- HfO2 [Pca21]: HSE06 HSE06 I<sub>IR</sub> of the most intense line 545 km/mol per formula unit, total IR intensity per unit volume (HSE06) 90.48 km/mol per Å³, HSE06-calculated ratio of the strongest infrared line's strength to the summed strength of all lines 18 %, highest Γ-point phonon frequency without LO–TO splitting (HSE06) 745 1/cm; vs observed: HfO2 (P21/c): highest zone-centre phonon 773 cm⁻¹ (Raman scattering)
- SrCaSi [Pnma]: HSE06 HSE06 I<sub>IR</sub> of the most intense line 468 km/mol per formula unit, total IR intensity per unit volume (HSE06) 21.75 km/mol per Å³, HSE06-calculated ratio of the strongest infrared line's strength to the summed strength of all lines 24 %, highest Γ-point phonon frequency without LO–TO splitting (HSE06) 243 1/cm
- Mg<sub>3</sub>MoO<sub>6</sub> [R3]: HSE06 HSE06 I<sub>IR</sub> of the most intense line 1600 km/mol per formula unit, total IR intensity per unit volume (HSE06) 96.78 km/mol per Å³, HSE06-calculated ratio of the strongest infrared line's strength to the summed strength of all lines 16 %, highest Γ-point phonon frequency without LO–TO splitting (HSE06) 820 1/cm
- GaAlN<sub>2</sub> [P3m1]: HSE06 HSE06 I<sub>IR</sub> of the most intense line 1406 km/mol per formula unit, total IR intensity per unit volume (HSE06) 90.31 km/mol per Å³, HSE06-calculated ratio of the strongest infrared line's strength to the summed strength of all lines 36 %, highest Γ-point phonon frequency without LO–TO splitting (HSE06) 728 1/cm